Simulation summary

Crystal & Symmetry & Case & lab value & Theory & Remark & Result \\
\hline
PbGeSi3 & R3m & - & - & DFT (r2SCAN) & - & crystallographic density D_x 5.009 g/cm3; average nearest-neighbor distance 2.427 Å; lattice parameter along the a axis 4.070 Å; cell length c 50.47 Å; average of the 4 shortest interatomic distances from the Pb site 2.618 Å \\
Sc6O & P-31m & - & - & DFT (PBEsol) & - & formation energy -0.9 eV per atom \\
ScRhPd2 & P4/mmm & - & - & DFT (PBEsol) & - & C13 149.3 GPa; C33 252.0 GPa; C44 104.8 GPa; ν_VRH 0.314; polycrystalline longitudinal sound velocity 5.348 km/s; transverse sound velocity v_t of the polycrystalline aggregate 2.783 km/s \\
ordered SrBr0.75Cl1.25 & Pm & under +1.8% shear between [100] and [010] & - & DFT (PBEsol) & - & calculated minimum vertical band gap 4.900 eV \\
rutile GeO2 & - & ε_[110] = +2%, uniaxial & unstrained GeO2 (P42/mnm): static permittivity 14.5 (single crystal, in the basal plane, infrared reflectance) & r2SCAN+D3(BJ) & - & static dielectric constant 14 \\
Nb4Rh4SbAs3 & P-43m & - & - & optB88-vdW & - & calculated energy band gap 0.0 eV \\
ordered TiSi0.5Ge0.5O4 & I-4m2 & - & - & hybrid DFT (HSE06) & - & lowest q = 0 optical phonon frequency ν_opt (minus sign if imaginary) 114.8 cm⁻¹ \\
Fr2CuAgS3O & Cm & - & - & PET-MAD-S 1.6 (machine-learned potential) & doubtful: it relaxed to a cell whose proportions differ from the given one's by over 8% & mean atomic volume 34 Å³ per atom \\
Ti3Ir2CuGa2Al & Amm2 & - & - & HISS & - & mean atomic volume 15 Å³ per atom \\
KAgB2O4 & Cm & - & - & DFT (r2SCAN) & - & formation energy -2.0 eV per atom \\
In2TiO5 & Cmcm & - & - & DFT (r2SCAN) & - & hole effective mass m_h* harmonically averaged over directions 1.478 m_0 \\
Hf3Cu2Zn & P4/mmm & - & - & DFT-LDA & - & magnetic moment 0.0 μ_B/atom \\